DFT results

| crystal | symmetry | case | experimental value | functional | remark | result |
|---|---|---|---|---|---|---|
| RhFe | - | (110) slab, roughly 10 angstroms thick | - | DFT-PBEsol | - | work function φ 4.94 eV |
| InGaAlAs3 | P3m1 | (11-20) surface, 8.2 Å film | - | HSE06@PBE | - | ionization energy 5.47 eV |
| MoW₃S₈ | Cm | - | - | PBE+D3(BJ) | - | directionally averaged hole effective mass (harmonic mean) 0.645 m₀ |
| CuRbBr₃ | Pbcn | (010) slab, 6.1 Å thick layer | - | DFT-PBEsol | not the ground state | maximum atom-resolved spin moment 0.427 Bohr magnetons |
| FeLiP | P4/nmm | point defect V(Li)⁰, simulation box of 24 atoms | - | DFT (LDA) | - | electronic DOS in a window of about ±0.4 eV centered on the Fermi energy 0.693 states/eV per atom |
| AlGa₂P₂As | Cm | (010) slab, 3.9 Å thick layer | - | DFT-PBEsol | - | ionization energy 5.60 eV |
| IrO₂ | - | (100) slab, roughly 11 angstroms thick | - | DFT-PBEsol | - | electronic DOS in a window of about ±0.2 eV centered on the Fermi energy 0.826 states/eV per atom |
| monoclinic ZrO2 | P21/c | - | band gap = 5.5 eV | DFT-HSE06 | - | calculated E_gap 5.21 eV |
| AgLi₂F₆ | P4₂/mnm | - | - | DFT-PBE | doubtful | electronic DOS in a window of about ±0.4 eV centered on the Fermi energy 0.364 states/eV per atom |
| GeSi₅N₈ | Pm | point defect V(N)⁰ (site 1 of 8), 28-atom cell, μi = μi(pure element) | - | RPBE+D3 | doubtful: it includes the strain energy of another functional's geometry | E_f 5.10 eV |
| NiFeS₄ | P2/m | - | - | optB88-vdW | - | electronic DOS in a window of about ±0.2 eV centered on the Fermi energy 0.556 states/eV per atom |
| CoIrYSi₂ | I4̄m2 | (100) slab, 6.0 Å thick layer | - | PET-OMat-S (machine-learned potential) | - | surface formation energy 2.00 J/m^2 |
| InSc₂Y₃P₆ | P3m1 | point defect V(Y)⁰ (site 3 of 3), simulation box of 48 atoms | - | DFT-PBEsol | - | electronic DOS in a window of about ±0.4 eV centered on the Fermi energy 0.296 states/eV per atom |
| Al2PSb | P3m1 | (11-20) surface, 6.1 Å film | - | PBE+D3(BJ) | - | conduction band minimum below the vacuum level 4.56 eV |
| cinnabar (HgS) | P3₂21 | point defect Tl(Hg), substitution level 1/12 | - | PBE+D3 | doubtful | net μ_spin per cell 0.000 Bohr magnetons; maximum atom-resolved spin moment 0.000 Bohr magnetons |
| CsRbSnClI5 | Imm2 | - | - | DFT-PBEsol | - | mean bond length at the Rb site for 12-fold coordination 4.030 angstrom |